Calculated properties

Task: estimate the LDA result for CdZn2S3 [No. 119] (ε_biax = +1.5% in the (001) plane).
Answer: volume 20.7 Å³ per atom

Task: estimate the PBEsol result for Cs2SeF2Br2Cl2 [Fmmm].
Answer: volume 29.7 Å³ per atom

Task: estimate the revTPSS result for MgZnSi [No. 189].
Answer: volume 16.1 Å³ per atom

Q: What does PBEsol give for CaAlGaSe4 [No. 40]?
A: The volume is 24.4 Å³ per atom.

Q: What does r²SCAN+D3(BJ) give for ordered Zn0.5Hg0.5S0.25Se0.75 [No. 156]?
A: The volume is 24.7 Å³ per atom.

Q: What does r²SCAN+rVV10 give for BaCdOSe [No. 186]?
A: The volume is 25.0 Å³ per atom.

Q: What does r2SCAN give for MgTl2SiSe4 [I-42m]?
A: The volume is 27.0 Å³ per atom.

Q: What does r2SCAN give for Nb2Ag [No. 129]?
A: The volume is 17.8 Å³ per atom.

Q: What does PET-OMAD-S (machine-learned potential) give for CuSnBi [No. 216] (1.5 GPa)?
A: The volume is 23.2 Å³ per atom.

Q: What does PBEsol give for HfRhPtSi [No. 119]?
A: The volume is 15.1 Å³ per atom.

Q: What does PBEsol give for K2PdS2 [No. 36]?
A: The volume is 24.3 Å³ per atom.

Q: What does PBEsol give for NaCu2VSe4 [No. 111]?
A: The volume is 26.8 Å³ per atom.

Q: What does HSE06+D3(BJ) give for VO2 (vanadium(IV) oxide) [No. 186]?
A: The volume is 10.6 Å³ per atom.
In experiments on VO2 (P21/c), the volume is 9.84 Å³/atom (diffraction).

Q: What does PBEsol give for Sn3SeTe2 [No. 15]?
A: The volume is 29.5 Å³ per atom.

Q: What does HSE06 give for HfTi2CN [No. 44]?
A: The volume is 12.6 Å³ per atom.

Task: estimate the LDA result for SrCo2In2 [No. 139].
Answer: volume 19.1 Å³ per atom